Simulation summary

[DFT-HSE06] ordered In0.25Al0.75As0.25Sb0.75 in Cm, P = 1 GPa: volume = 28 Å³/atom
[DFT (LDA)] FeO2 in P42/mnm (remark: not the ground state; doubtful): volume = 8 Å³/atom; vs experimental value: FeO2 (P1): volume 14.21 Å³/atom (diffraction)
[DFT-PBEsol] Os2B3 in P6_3/mmc: volume = 10 Å³/atom
[PET-OMat-S (machine-learned potential)] AlB3SbAs3 in Pm: volume = 17 Å³/atom
[MACE-MPA-0 (machine-learned potential)] Hf3In in Pm-3n, P = 6 GPa: volume = 21 Å³/atom
[DFT-PBEsol] CsAgAsCl6 in C2: volume = 33 Å³/atom
[HSE06+D3(BJ)] PdPtSn2S8 in P-1, (100) in-plane biaxial strain of +2.4%: volume = 20 Å³/atom
[DFT (LDA)] 2H-niobium(IV) selenide in P6_3/mmc, (0001) in-plane biaxial strain of +4.5%: volume = 22 Å³/atom; vs experimental value: unstrained NbSe2 (P63/mmc): volume 21.44 Å³/atom (diffraction)
[GFN1-xTB (tight binding)] ordered GaAs0.8Sb0.2 in I-4: volume = 25 Å³/atom
[DFT-PBEsol] WRu in P4_2/mmc: volume = 15 Å³/atom
[rev-vdW-DF2] MoPt2Au2 in P-3m1: volume = 16 Å³/atom
[DFT-r2SCAN] Cs2KSc3Te6 in C2/m: volume = 35 Å³/atom
[DFT-PBEsol] HfCo3Zn2 in P4/mmm: volume = 13 Å³/atom
[DFT-HSE06] lanthanum oxide bromide (LaOBr) in P4/nmm, P = 1.5 GPa: volume = 21 Å³/atom; vs experimental value: LaOBr (P4/nmm) at ambient pressure: volume 21.31 Å³/atom (diffraction)
[DFT-HSE06] ordered GaP0.4As0.4Sb0.2 in R3m: volume = 23 Å³/atom
[MACE-MPA-0 (machine-learned potential)] La3N2S in P-3m1: volume = 21 Å³/atom